{"compound": "β-FeBiO₃", "method": "r2SCAN", "K0 [GPa]": 181, "lab value": "FeBiO3 (R3c): bulk modulus 100 GPa (powder, synchrotron XRD in a diamond anvil cell at room temperature)"}
{"compound": "rock-salt SrTe", "space_group": "Fm-3m", "method": "Boltzmann equation in r2SCAN+rVV10", "wave-like tunneling fraction of the lattice thermal conductivity at room temperature from the Boltzmann transport equation with r2SCAN [%]": 0.48, "highest-to-lowest directional ratio of lattice thermal conductivity κl at room temperature obtained by solving the BTE with r2SCAN force constants": 1.00, "lowest principal lattice thermal conductivity at room temperature from the phonon Boltzmann equation with r2SCAN force constants [W/mK]": 11.19, "average frequency-normalised phonon linewidth at room temperature (Boltzmann transport, r2SCAN) [%]": 0.83, "BTE-calculated mean phonon thermal conductivity κph at room temperature using the r²SCAN functional [W/mK]": 11.19}
{"compound": "HfS₂Cl₂", "space_group": "C2/m", "method": "HSE06", "calculated smallest direct band-gap energy Eg,dir [eV]": 2.59}
{"compound": "In₄Ti₈BN₃", "space_group": "P3̄m1", "method": "HSE06", "calculated band gap Eg [eV]": 0.0}
{"compound": "GaBiTeO₆", "space_group": "P312", "method": "HSE06", "calculated smallest direct band-gap energy Eg,dir [eV]": 3.83, "ρ [g cm⁻³]": 7.24, "energy above the convex hull of competing phases [meV atom⁻¹]": -34, "lab value": "band gap 3.49 eV (298 K, UV-vis diffuse reflectance)"}
{"compound": "Ba5In4Te4S7", "space_group": "Imm2", "method": "r2SCAN", "phononic thermal conductivity κph parallel to the crystallographic a axis at room temperature from the BTE at the r2SCAN level [W/mK]": 1.92, "b-axis lattice thermal conductivity at room temperature from the Boltzmann transport equation with r2SCAN [W/mK]": 0.66, "lattice contribution to the c-axis thermal conductivity at room temperature from Boltzmann transport theory at the r2SCAN level [W/mK]": 0.88, "κ-weighted median phonon MFP (r2SCAN, BTE, 300 K) [nm]": 14.8, "average LTC at room temperature excluding isotope scattering, from r2SCAN Boltzmann transport calculations [W/mK]": 1.16, "r2SCAN BTE 4ph share of heat-carrying phonon scattering at room temperature [%]": 13.5}
{"compound": "Be₂Ge₂AsP₃", "space_group": "C2", "method": "HSE06", "magnetic moment [μB/atom]": 0.0}
{"compound": "Tc3Fe13", "space_group": "Amm2", "system": "(131) surface", "method": "r2SCAN", "surface energy per unit area [J/m²]": 2.7}